Computed values

Q: What does r2SCAN give for orthorhombic Mg2Zn5Ga4 (space group Immm, no. 71)?
A: The E_f is 0.00 eV atom⁻¹.

Q: What does r2SCAN+rVV10 give for 2H-tantalum(IV) sulfide?
A: The E_f is -1.21 eV atom⁻¹.
In experiments on TaS2 (P63/mmc), the formation enthalpy is -354 kJ/mol, or -1.223 eV/atom (powder, Kubaschewski's thermochemical tables).

Q: What does r2SCAN give for tetragonal ScMnCoP2 (space group I-4m2, no. 119)?
A: The E_f is -0.90 eV atom⁻¹.

Task: estimate the r2SCAN result for orthorhombic Pu2NCl3 (space group Ibam, no. 72).
Answer: E_f -2.21 eV atom⁻¹

Task: estimate the r2SCAN result for cubic ScHfPtCu (space group F-43m, no. 216).
Answer: E_f -0.71 eV atom⁻¹

Task: estimate the r2SCAN result for trigonal Sc3Cu2Ga (space group P-3m1, no. 164).
Answer: E_f -0.41 eV atom⁻¹

Q: What does r2SCAN+rVV10 give for orthorhombic Ca2SnTe4 (space group Pnma, no. 62)?
A: The E_f is -1.12 eV atom⁻¹.

Task: estimate the r2SCAN result for orthorhombic La2IrPtZn4 (space group Amm2, no. 38).
Answer: E_f -0.67 eV atom⁻¹